Calculated properties

GGA-PBEsol run on hexagonal BaSn3 [No. 194] finished: volume = 30.5 Å^3/atom; vs observed: volume 30.93 Å³/atom (120 K, diffraction)
HSE run on In5NP4 [I-4], Si substituting for P, 1 in 16 finished: calculated largest eigenvalue gap in the neighborhood of the Fermi level = 0.674 eV, calculated electronic gap between occupied and empty levels = 0.000 eV
r²SCAN run on rhombohedral Zr6BI12 [No. 148], neutral point defect B_i, 38-atom cell, from the pure elements finished: E_f = 1.10 eV
r²SCAN run on trigonal Ta2NbV2N5 [No. 156], neutral point defect Vac_N (site 4 of 5), 40-atom cell, from the pure elements (remark: doubtful) finished: E_f = 4.51 eV
HISS run on (110)-oriented tetragonal HfNi8 surface [No. 139], 10.7 Å film finished: DOS near E_F (about ±0.2 eV) = 0.167 states/eV per atom, spin polarization near the Fermi level = 10.41 %, max. atomic spin moment m_s = 0.889 μB
LDA run on trigonal VBr2 [No. 164], neutral point defect He_i, 27-atom cell (remark: not the ground state) finished: M_tot per cell = 27 μB, max. atomic spin moment m_s = 2.626 μB
r²SCAN run on (100)-oriented tetragonal LaRhAsO surface [No. 129], 6.1 Å film finished: DOS near E_F (about ±0.2 eV) = 0.430 states/eV per atom
r²SCAN run on CaPtSiGe2 [I4mm], (100) surface, 17.4 Å film finished: vacuum work function = 4.15 eV
r²SCAN run on monoclinic Pt2Te3 [No. 12], point defect Zn_Pt (next to 6 Te), 1 in 12 finished: DOS near E_F (about ±0.4 eV) = 0.368 states/eV per atom
r²SCAN run on tetragonal Sc3Co2Pd [No. 123] finished: calculated band gap = 0.00 eV
r²SCAN run on K2HF [R-3m], neutral H vacancy, 52-atom cell finished: mean radial shift ⟨Δr⟩ of the defect's first neighbours (negative if inward) = 0.075 Å, largest displacement of a host atom = 0.076 Å
HSE run on (100)-oriented orthorhombic Rh5Ge2Si surface [No. 55], 8.1 Å film finished: calculated band gap = 0.00 eV
HISS run on (0001)-oriented rhombohedral YLuO3 surface [No. 148], 19.8 Å film finished: calculated band gap = 4.05 eV
BEEF-vdW run on TaNb2Ge6 [C222], (001) surface, 13.5 Å film (remark: doubtful: it includes the strain energy of another functional's geometry) finished: γ_surf = 1.73 J/m²
HSE run on monoclinic K2MoO2S2 [No. 15], point defect Te_S, 1 in 8 (remark: doubtful: it includes the strain energy of another functional's geometry) finished: substitution energy = 0.99 eV
GGA-PBEsol run on triclinic Y6Sb2As3Te [No. 2], point defect W_Sb, 1 in 6 finished: substitution energy = 6.75 eV